Computed values

1. Sn2SeTe (Pmn21): evGW0@PBEsol theoretical direct gap E_g,dir 0.993 eV
2. rhombohedral I5LiNa4 (R-3m), biaxially strained by +1% in the (11-20) plane: hybrid DFT (HSE06) cell volume per atom 33.1 Å³/atom
3. trigonal CdPbTe2 (P3m1): MACE-MPA-0 (machine-learned potential) (remark: without LO-TO splitting) top zone-centre optical mode 122 cm^-1
4. TaCo3 (I4/mmm): DFT-PBEsol bulk modulus 271 GPa
5. monoclinic C6H6INO (P21), at 1.5 GPa: vdW-DF-cx (remark: doubtful: the cell may not be fully relaxed) theoretical direct gap E_g,dir 3.342 eV
6. rhombohedral P2ScTi (R-3m), keeping the ScHfP2 lattice: PBEsol+SOC electronic density of states near the Fermi level (within about 0.2 eV) 0.557 states/eV per atom, mean Fermi speed 4.019 10⁵ m/s
7. Ba4As2O (I4mm): DFT-PBEsol bulk modulus 40 GPa
8. Sc9Al3O2 (P-3m1), -3.6% uniaxial strain along [11-20], other dimensions held: DFT (r2SCAN) (remark: doubtful: the average over energy may be far from the value at the Fermi level itself, and can even change the other way) electronic density of states near the Fermi level (within about 0.4 eV) 0.822 states/eV per atom
9. monoclinic Au2La3Sn4 (C2/m): HSEsol cell volume per atom 27.0 Å³/atom
10. rhombohedral Au6BaCa3Cu2 (R3m): hybrid DFT (HSE06) cell volume per atom 21.6 Å³/atom
11. hexagonal Al2HfNi4Sc (P-6m2): HSEsol cell volume per atom 14.0 Å³/atom
12. triclinic C4H20Cl6Ir2O6 (P-1), biaxially strained by +0.8% in the (001) plane: rVV10 cell volume per atom 11.2 Å³/atom
13. In3N2Sb (P31m), +2% uniaxial strain along [0001]: DFT (r2SCAN) mean transverse strain ε_trans -0.585 %
14. β-MoSi2 (P6222), biaxially strained by +0.8% in the (10-10) plane: BEEF-vdW cell volume per atom 13.7 Å³/atom; vs lab value: unstrained MoSi2 (I4/mmm): volume 13.42 Å³/atom (diffraction)
15. orthorhombic Cs3O4V (Imm2): hybrid DFT (HSE06) E_f -2.20 eV/atom
16. monoclinic I6LiTa (C2/m): r2SCAN+D3(BJ) theoretical band gap 0.99 eV